Calculated properties

Q: What does r2SCAN+rVV10 give for HCoO2 [Cmc21]?
A: The ΔE_f is -1.3 eV/atom.

Task: estimate the PET-OMAD-S (machine-learned potential) result for SnHgCuAgSe4 [I-4].
Answer: single-crystal elastic constant C44 22.43 GPa, Poisson's ratio ν_H in the Hill approximation 0.374, v_L (polycrystal) 3.392 km/s, polycrystalline transverse sound velocity 1.520 km/s and θ_D from elastic constants 173.2 K

Q: What does DFT-PBEsol give for YB2C2 [I4/mcm]?
A: The DOS within ~0.2 eV of E_F is 0.166 states/eV per atom.

Task: estimate the DFT (r2SCAN) result for Zr2YN3 [I4/mmm] ((001) biaxial strain, ε = -1%).
Answer: lowest optical-branch frequency at the BZ center (negative for an imaginary mode) 177.4 cm^-1

Q: What does BLYP give for HgZnAg8Ba2 [P-6m2]?
A: The ΔE_f is -0.2 eV/atom.

Q: What does DFT (LDA) give for Tl2SiCl6 [Fm-3m]?
A: The electron band mass is 0.42 mₑ.

Task: estimate the DFT-PBEsol result for K2Fr2OCl2 [I4/mmm].
Answer: compression modulus 14 GPa

Task: estimate the DFT-PBEsol result for In3GaAs2PSb [Cm] (remark: without LO-TO splitting).
Answer: highest-frequency Γ mode without LO–TO splitting 297 cm^-1

Task: estimate the DFT (r2SCAN) result for AlAgSiS4 [I-4] ((001) biaxial strain, ε = +1%).
Answer: total energy per atom referenced to zero strain 0.511 meV per atom and average in-plane stress (σ_xx + σ_yy)/2 (tensile > 0) 0.368 GPa

Q: What does DFT-PBEsol give for TlAgSe2 [R-3m] ((11-20) biaxial strain, ε = +2.4%)?
A: The lattice strain perpendicular to the (11-20) planes is -2.532 %.

Task: estimate the DFT-PBEsol result for Ni5Pt [P-6m2].
Answer: lowest optical-branch frequency at the BZ center (negative for an imaginary mode) 53.16 cm^-1

Task: estimate the hybrid DFT (HSE06) result for Li5PSe [P4/mmm].
Answer: calculated E_g (direct) 2.808 eV

Q: What does DFT (r2SCAN) give for Pb3SSe2 [C2/m]?
A: The calculated VBM–CBM gap is 0.7 eV.

Q: What does AM05 give for Ca3BSbO3 [P63/mmc]?
A: The hole effective mass (harmonic mean over directions) is 0.603 mₑ.

Task: estimate the r2SCAN+rVV10 result for TiSTe [C2/m].
Answer: density 4.689 g/cm3, nearest-neighbor distance averaged over all atoms 2.535 Å, unit-cell edge length a 13.57 Å, unit cell dimension b 3.483 Å, unit cell dimension c 6.222 Å and interaxial angle β in the conventional cell 90.87 degrees

Q: What does HSE03 give for Ni2VNb [Imma]?
A: The v_L (polycrystal) is 6.065 km/s, the polycrystalline transverse sound velocity is 2.906 km/s and the θ_D from elastic constants is 413.4 K.

Task: estimate the DFT-PBEsol result for NaNiO2 (sodium nickel oxide) [P21/c].
Answer: DOS within ~0.4 eV of E_F 0.320 states/eV per atom, spin polarization near the Fermi level 70.88 % and largest on-site spin moment 0.721 μ_B
In experiments on NaNiO2 (monoclinic Jahn-Teller distorted layered structure, C2/m), the ordered moment is 1 μB (powder, for Ni, neutron diffraction).

Task: estimate the DFT-PBEsol result for Ru2YP2 [I4/mmm].
Answer: average volume per atom 15 Å^3/atom

Q: What does hybrid DFT (HSE06) give for FeCr3V4 [C2]?
A: The calculated VBM–CBM gap is 0.0 eV.

Task: estimate the evGW0@PBEsol result for ZnAl2Se4 (zinc aluminum selenide) [I-42m].
Answer: calculated E_g (direct) 3.507 eV
In the lab, ZnAl2Se4 (I-4) shows a band gap of 3.52 eV (at 13 K, by optical spectroscopy, on a single crystal).

Task: estimate the DFT-PBEsol result for Sn4Cu2In [R-3m].
Answer: average volume per atom 22 Å^3/atom

Q: What does DFT (r2SCAN) give for Ir5Ta [Cmmm] ((001) biaxial strain, ε = +1.5%)?
A: The longest Ta bond length in the first coordination shell is 2.771 Å and the lattice strain perpendicular to the (001) planes is -1.234 %.

Q: What does DFT (r2SCAN) give for orthorhombic potassium niobate ((001)-plane biaxial strain: +2.4%, cell clamped out of plane)?
A: The lowest optical-branch frequency at the BZ center (negative for an imaginary mode) is -218.4 cm^-1, the mean clamped-ion dielectric constant is 4.770 and the static refractive index n(0) averaged over directions is 2.184.
As measured, unstrained KNbO3 (Amm2) has an electronic permittivity of 4.5 (single crystal, at 1060 nm, square of refractive index at 1.06 um) and a refractive index of 2.23.

Task: estimate the DFT (r2SCAN) result for Cd3BeSTe3 [P3m1].
Answer: hole effective mass (harmonic mean over directions) 0.292 mₑ